Simulation summary

With r2SCAN, we obtain for ordered Zr1.5Ti0.5Cu (No. 99) a calculated energy band gap of 0.00 eV.
In the lab, Co0.75Mn0.25 (alloy, Fm-3m) shows a saturation moment per atom of 0.5 μB (magnetisation). Calculations on MnCo3 (No. 225) with r2SCAN yield a net magnetic moment μ of 2.27 μB per atom.
Calculations on SrCa2O3 (No. 164) with AFQMC on cohesion (with the RPA's size correction) yield a cohesive energy from auxiliary-field quantum Monte Carlo of 5.38 eV atom⁻¹ and a correlation fraction of the cohesive energy (E_coh^corr/E_coh) of 34 %.
Calculations on the (110) surface plane of Rb2LiSbCl6 (No. 225) with r2SCAN yield a surface energy σ of 0.17 J/m^2.
Calculations on the (10-11) surface plane of NiAs-type ScTe with r2SCAN yield a surface energy σ of 0.79 J/m^2.
With r2SCAN+rVV10, we obtain for Na2AlH5 (No. 15) (non-spin-polarized) a formation energy per atom of -0.24 eV atom⁻¹.
Calculations on K2SiN2 (No. 122) with AFQMC on cohesion (with the RPA's size correction) yield a cohesive energy from auxiliary-field quantum Monte Carlo of 3.713 eV atom⁻¹ and a correlation fraction of the cohesive energy (E_coh^corr/E_coh) of 53 %.
Calculations on YSb3Se6 (P21/m) with r2SCAN+rVV10 yield a theoretical density of 5.56 g/cm³, an energy relative to competing phases of 12 meV per atom and a cohesive energy per atom of 3.65 eV atom⁻¹.